{"formula": "Al4GaAs3Sb2", "sg": "No. 8", "case": "Be_Al defect (site 4 of 4), 1 in 12", "xc": "PBE", "calculated largest energy gap near the Fermi level [eV]": 0.473, "calculated gap between the highest occupied and lowest unoccupied levels [eV]": 0.000}
{"formula": "c-Hf3N4", "case": "C_N defect, 1 in 16", "xc": "PBE", "calculated largest energy gap near the Fermi level [eV]": 0.846, "calculated gap between the highest occupied and lowest unoccupied levels [eV]": 0.000, "measured": "undoped Hf3N4 (cubic (c-Hf3N4), I-43d): band gap = 1.8 eV"}
{"formula": "Al4Ga4P3As5", "sg": "No. 6", "xc": "PBE+D3", "calculated largest energy gap near the Fermi level [eV]": 1.086, "calculated gap between the highest occupied and lowest unoccupied levels [eV]": 1.086}
{"formula": "In4AlP5", "sg": "Cm", "case": "neutral P vacancy (site 2 of 5), 30-atom cell", "xc": "HSE06", "calculated largest energy gap near the Fermi level [eV]": 0.478, "calculated gap between the highest occupied and lowest unoccupied levels [eV]": 0.000, "measured": "Al0.2In0.8P (P63mc): band gap = 1.8 eV (nanostructure, 300 K, broad cathodoluminescence peak assigned to the shell)"}
{"formula": "tetragonal LaOCl", "sg": "P4/nmm", "xc": "r²SCAN", "calculated largest energy gap near the Fermi level [eV]": 4.559, "calculated gap between the highest occupied and lowest unoccupied levels [eV]": 4.559}
{"formula": "wolframite TaInO4", "case": "Va_O⁰ defect (next to 1 In and 2 Ta), 24-atom cell", "xc": "HSE06", "calculated largest energy gap near the Fermi level [eV]": 3.207, "calculated gap between the highest occupied and lowest unoccupied levels [eV]": 3.207}
{"formula": "ordered W0.75Mo0.25S2", "sg": "No. 25", "case": "Br_S defect (site 2 of 4), 1 in 16", "xc": "HSE06", "remark": "doubtful: the moment doesn't fit the electron count, so bands are partly filled on this k-mesh", "calculated largest energy gap near the Fermi level [eV]": 0.745, "calculated gap between the highest occupied and lowest unoccupied levels [eV]": 0.000, "net spin magnetic moment per cell [Bohr magnetons]": 0.500, "largest on-site spin moment [Bohr magnetons]": 0.108, "measured": "W0.75Mo0.25S2 (alloy, P63/mmc): band gap = 2.27 eV (1 layer, 300 K, scanning tunnelling spectroscopy)"}
{"formula": "ordered BaSe0.75S1.25", "sg": "No. 1", "case": "As_S defect (site 4 of 5), 1 in 15", "xc": "r²SCAN", "calculated largest energy gap near the Fermi level [eV]": 0.780, "calculated gap between the highest occupied and lowest unoccupied levels [eV]": 0.000}
{"formula": "HfSSe", "sg": "P3m1", "case": "under +1% of biaxial strain in the (0001) plane", "xc": "vdW-DF-cx", "calculated largest energy gap near the Fermi level [eV]": 0.694, "calculated gap between the highest occupied and lowest unoccupied levels [eV]": 0.694}
{"formula": "ordered Mg0.375Zn0.625O", "sg": "No. 6", "case": "Cu_Mg defect (site 2 of 3), 1 in 6", "xc": "PBEsol", "calculated largest energy gap near the Fermi level [eV]": 0.751, "calculated gap between the highest occupied and lowest unoccupied levels [eV]": 0.000}
{"formula": "Pb5SeTe4", "sg": "I4/mmm", "xc": "PBEsol", "calculated largest energy gap near the Fermi level [eV]": 0.386, "calculated gap between the highest occupied and lowest unoccupied levels [eV]": 0.386}
{"formula": "Li2H2SeO5", "sg": "No. 4", "case": "N_O defect (site 3 of 5), 5% N", "xc": "HSE06@PBE", "remark": "doubtful", "calculated largest energy gap near the Fermi level [eV]": 2.992}
{"formula": "Bi3AgNa2S6", "sg": "No. 2", "xc": "RPBE", "calculated largest energy gap near the Fermi level [eV]": 0.977, "calculated gap between the highest occupied and lowest unoccupied levels [eV]": 0.977}
{"formula": "rock-salt RbI", "sg": "Fm-3m", "case": "neutral Rb vacancy, 32-atom cell", "xc": "PBE", "calculated largest energy gap near the Fermi level [eV]": 3.823, "calculated gap between the highest occupied and lowest unoccupied levels [eV]": 0.000, "measured": "undoped RbI (rocksalt, Fm-3m): band gap = 6.1 eV"}
{"formula": "α-Si3N4", "case": "Ga_Si defect (site 1 of 2), 1 in 12", "xc": "PW91", "calculated largest energy gap near the Fermi level [eV]": 4.743, "calculated gap between the highest occupied and lowest unoccupied levels [eV]": 0.000, "measured": "undoped Si3N4 (P31c): optical gap = 5.6 eV (powder, diffuse reflectance edge)"}
{"formula": "Sc3In2N5", "sg": "R-3m", "xc": "LDA", "calculated largest energy gap near the Fermi level [eV]": 0.547, "calculated gap between the highest occupied and lowest unoccupied levels [eV]": 0.547}
{"formula": "Cs4HFI2", "sg": "No. 65", "xc": "PBE0", "calculated largest energy gap near the Fermi level [eV]": 4.674, "calculated gap between the highest occupied and lowest unoccupied levels [eV]": 4.674}
{"formula": "ordered ZnS0.5Se0.5", "sg": "No. 115", "xc": "PBEsol", "calculated largest energy gap near the Fermi level [eV]": 1.360, "calculated gap between the highest occupied and lowest unoccupied levels [eV]": 1.360}
{"formula": "Al8As7Bi", "sg": "No. 25", "case": "Al_As⁰ defect (site 3 of 5), 32-atom cell", "xc": "PBEsol", "remark": "doubtful: the moment doesn't fit the electron count, so bands are partly filled on this k-mesh", "calculated largest energy gap near the Fermi level [eV]": 0.220, "calculated gap between the highest occupied and lowest unoccupied levels [eV]": 0.000}
{"formula": "Mg4SSe3", "sg": "R3m", "xc": "B3LYP", "calculated largest energy gap near the Fermi level [eV]": 4.271, "calculated gap between the highest occupied and lowest unoccupied levels [eV]": 4.271}
{"formula": "NbTaLi2O6", "sg": "No. 148", "xc": "revTPSS", "calculated largest energy gap near the Fermi level [eV]": 2.885, "calculated gap between the highest occupied and lowest unoccupied levels [eV]": 2.885}
{"formula": "MgO", "sg": "No. 225", "case": "Va_Mg⁰ defect, 32-atom cell", "xc": "HSE06", "calculated largest energy gap near the Fermi level [eV]": 6.216, "calculated gap between the highest occupied and lowest unoccupied levels [eV]": 0.000, "net spin magnetic moment per cell [Bohr magnetons]": 1.982, "largest on-site spin moment [Bohr magnetons]": 0.199, "measured": "undoped MgO (rock salt, Fm-3m): band gap = 7.83 eV"}
{"formula": "Cd6S3Te2Se", "sg": "No. 157", "xc": "PW91", "calculated largest energy gap near the Fermi level [eV]": 0.362, "calculated gap between the highest occupied and lowest unoccupied levels [eV]": 0.362}
{"formula": "BaSrPI", "sg": "R3m", "case": "neutral Sr-on-Ba antisite, 28-atom cell", "xc": "HSEsol", "calculated largest energy gap near the Fermi level [eV]": 2.114, "calculated gap between the highest occupied and lowest unoccupied levels [eV]": 2.114}